Simulation summary

tetragonal Ge2ZrTiO6 (space group I4mm, no. 107) by LDA -> calculated smallest valence-to-conduction band gap at the same k-point 2.419 eV
rhombohedral scandium aluminate (ScAlO3) (space group R32, no. 155), +1.5% biaxial strain parallel to (10-10) by rigid-ion Morse (force field) -> cell volume per atom 10 Å^3/atom; vs measured: unstrained ScAlO3 (Pnma): volume = 9.30 Å³/atom (diffraction)
tetragonal Cu3SnO (space group P-4m2, no. 115) by PET-OMat-S (machine-learned potential) -> cell volume per atom 15 Å^3/atom
monoclinic PtRuGeSi (space group P2_1, no. 4) by PET-OMat-S (machine-learned potential) -> bulk modulus B 185 GPa
SrCu2As2 (space group P-3m1) by PET-OMAD-S (machine-learned potential) -> cell volume per atom 20 Å^3/atom
monoclinic ordered GeS0.25Se0.75 (space group Pm, no. 6) by LDA -> cell volume per atom 21 Å^3/atom
monoclinic Mg2GaAl3O8 (space group C2/m, no. 12) by MACE-MPA-0 (machine-learned potential) -> formation enthalpy -2.9 eV/atom
rhombohedral Ti3Nb2N5 (space group R-3m, no. 166) by PBE -> length of lattice vector a 3.041 Å, unit cell dimension c 37.76 Å, ρ 6.582 g/cm³, average nearest-neighbor distance ⟨d_NN⟩ 2.149 Å
tetragonal PbCaHf2O6 (space group P4/mmm, no. 123) by r2SCAN -> reciprocal of the direction-averaged inverse hole effective mass 0.541 m₀
orthorhombic ordered Ga0.6Al0.4P (space group Imm2, no. 44) by PBEsol -> ρ 3.426 g/cm³, average nearest-neighbor distance ⟨d_NN⟩ 2.358 Å, length of lattice vector a 3.858 Å, lattice parameter b 19.28 Å, unit cell dimension c 5.447 Å, mean distance d_avg of the 4 nearest atoms from the P site 2.361 Å
cubic GeZrO3 (space group Pm-3m, no. 221) by LAK -> bulk modulus B 165 GPa
trigonal Na2CoNiO4 (space group P-3m1, no. 164), +1.6% biaxial strain parallel to (0001) by CHGNet 0.3.0 (machine-learned potential) -> cell volume per atom 11 Å^3/atom
monoclinic BiInSb2Te6 (space group Cm, no. 8) by PBE+D3(BJ) -> length of lattice vector a 20.09 Å, lattice parameter b 4.310 Å, unit cell dimension c 7.384 Å, ρ 6.984 g/cm³, average nearest-neighbor distance ⟨d_NN⟩ 3.004 Å, angle β between the conventional lattice vectors a and c 97.51 deg
NaCl-type strontium oxide, pressurized to 8 GPa by r2SCAN -> cell volume per atom 16 Å^3/atom; vs measured: SrO (Fm-3m) at ambient pressure: volume = 17.18 Å³/atom (diffraction)
quartz (silica) (space group P3_221, no. 154), +2% uniaxial deformation along [0001] by PBEsol -> length of lattice vector a 4.953 Å, unit cell dimension c 5.562 Å, ρ 2.533 g/cm³, average nearest-neighbor distance ⟨d_NN⟩ 1.621 Å, shortest bond length from O to its first coordination sphere 1.621 Å, longest O–neighbour distance in the first coordination sphere 1.625 Å; vs measured: unstrained SiO2 (quartz, P3121): density = 2.648 g/cm³ (single crystal, 298 K); unstrained SiO2 (α-quartz, P3121): a = 4.91, c = 5.371 Å (polycrystal, natural mineral in ore, XRD Rietveld refinement)
hexagonal ordered Si0.5Ge0.5 (space group P6_3/mmc, no. 194) by PBEsol -> formation enthalpy 0.3 eV/atom